{"compound": "HgPb3STe3", "space_group": "R3m", "method": "DFT-r2SCAN", "mass density [g cm⁻³]": 6.307, "average distance from each atom to its closest neighbor [angstrom]": 2.924, "a [angstrom]": 4.528, "cell length c [angstrom]": 55.03, "mean distance between the lead site and the 4 closest atoms [angstrom]": 3.084}
{"compound": "Hf3O", "space_group": "R-3c", "method": "BEEF-vdW", "remark": "without LO-TO splitting", "ω_max(Γ) [cm⁻¹]": 434}
{"compound": "InAuNiSn", "space_group": "P3m1, #156", "method": "DFT-PBEsol", "wavenumber of the lowest-lying optical phonon at the Brillouin zone centre (negative if imaginary) [cm⁻¹]": 101.6, "phonon-induced electrical resistivity parallel to the basal plane at 300 K [μΩ cm]": 6.495, "ρc (phonon-limited, 300 K) [μΩ cm]": 17.92, "dimensionless electron–phonon coupling λel-ph": 0.375, "mean free path of electrons at 300 K [nm]": 11.96}
{"compound": "VPd3Cu2", "space_group": "P4/mmm, #123", "method": "DFT-PBEsol", "wavenumber of the lowest-lying optical phonon at the Brillouin zone centre (negative if imaginary) [cm⁻¹]": 88.39, "phonon-induced electrical resistivity parallel to the basal plane at 300 K [μΩ cm]": 15.88, "ρc (phonon-limited, 300 K) [μΩ cm]": 23.60, "dimensionless electron–phonon coupling λel-ph": 0.414, "mean free path of electrons at 300 K [nm]": 5.784}
{"compound": "CsRbK4Te2H2", "space_group": "I4/mmm, #139", "method": "DFT-r2SCAN", "theoretical smallest direct gap [eV]": 2.852}
{"compound": "rock-salt PbTe", "space_group": "Fm-3m", "method": "SG4", "theoretical E_gap [eV]": 0.60, "expt.": "band gap = 0.19 eV (rock salt, 4 K, earlier experiment)"}
{"compound": "Ge4STe3", "space_group": "C2/m", "method": "DFT-PBEsol", "theoretical smallest direct gap [eV]": 0.273}
{"compound": "In3AlN3Sb", "space_group": "P3m1, #156", "method": "PET-OMat-S (machine-learned potential)", "second-order elastic constant C44 [GPa]": 27.68, "VRH Poisson's ratio": 0.345, "vL (polycrystal) [km/s]": 4.494, "S-wave velocity of the polycrystalline material [km/s]": 2.187, "Debye temperature from elastic constants [K]": 274.8}
{"compound": "ScAl5N6", "space_group": "P3m1, #156", "method": "DFT-PBEsol", "extraordinary minus ordinary refractive index": 0.006}
{"compound": "LaRhSn3", "space_group": "I4mm, #107", "method": "DFT-HSE06", "enthalpy of formation [eV/atom]": -0.79}
{"compound": "MnFe2Si", "space_group": "Fm-3m", "method": "vdW-DF-cx", "average DOS within approximately ±0.2 eV of the Fermi level [states/eV per atom]": 1.014, "Fermi velocity averaged over the Fermi surface [10⁵ m/s]": 1.316, "spin polarisation in the vicinity of the Fermi level [%]": 98.38, "maximum site-projected spin moment [Bohr magnetons]": 2.431}
{"compound": "Ni4GeSi", "space_group": "P4mm, #99", "method": "vdW-DF3-opt2", "average DOS within approximately ±0.2 eV of the Fermi level [states/eV per atom]": 0.253}
{"compound": "BiSbTe2Br2", "space_group": "Pm, #6", "system": "at the lattice parameters of BiSbTe2I2", "method": "RS-DDH", "theoretical E_gap [eV]": 1.71}
{"compound": "Zr2N", "space_group": "I4_1/amd, #141", "system": "biaxial ε∥ = +1.5%, (001) plane", "method": "PET-OMat-S (machine-learned potential)", "volume [Å3/atom]": 16.8}
{"compound": "GeSc2Te4", "space_group": "R3m", "method": "optB88-vdW", "enthalpy of formation [eV/atom]": -0.90}
{"compound": "ZnLaPt", "space_group": "P4/nmm", "method": "MS-PBEl", "average DOS within approximately ±0.2 eV of the Fermi level [states/eV per atom]": 0.631}
{"compound": "Cu4TiTe4", "space_group": "I-42m, #121", "system": "+1.5% uniaxial deformation along [110]", "method": "DFT-HSE06", "theoretical smallest direct gap [eV]": 1.847}
{"compound": "KAgF2", "space_group": "P6_3/mmc, #194", "system": "biaxial ε∥ = +3%, (11-20) plane", "method": "DFT-PBEsol", "wavenumber of the lowest-lying optical phonon at the Brillouin zone centre (negative if imaginary) [cm⁻¹]": -32.93, "average electronic part of the relative permittivity": 2.786, "isotropically averaged refractive index n(λ → ∞)": 1.669}
{"compound": "In3As2", "space_group": "R-3m, #166", "method": "DFT-PBEsol", "average DOS within approximately ±0.2 eV of the Fermi level [states/eV per atom]": 0.351}
{"compound": "CGe13", "space_group": "I-4m2", "method": "PET-OMat-S (machine-learned potential)", "second-order elastic constant C44 [GPa]": 54.34, "VRH Poisson's ratio": 0.212, "Vickers hardness HV from an empirical formula [GPa]": 6.671, "vL (polycrystal) [km/s]": 4.840, "S-wave velocity of the polycrystalline material [km/s]": 2.925, "Debye temperature from elastic constants [K]": 343.7}
{"compound": "SbInSe3", "space_group": "P2_1/m, #11", "method": "DFT (LDA)", "enthalpy of formation [eV/atom]": -0.37}
{"compound": "Ga4AlP5", "space_group": "I-4, #82", "method": "DFT-r2SCAN", "orientationally averaged effective hole mass (harmonic average) [m_0]": 0.255}
{"compound": "K3NaMoWO8", "space_group": "P3m1", "system": "-0.5% uniaxial strain along [11-20]", "method": "DFT-HSE06", "a [angstrom]": 6.096, "cell length c [angstrom]": 7.686, "mass density [g cm⁻³]": 3.692, "average distance from each atom to its closest neighbor [angstrom]": 2.003, "minimum distance from Mo to its nearest neighbors [angstrom]": 1.744, "largest Mo–ligand distance in the first coordination shell [angstrom]": 1.761}
{"compound": "MgSn8", "space_group": "I4/mmm, #139", "method": "N12", "volume [Å3/atom]": 25.4}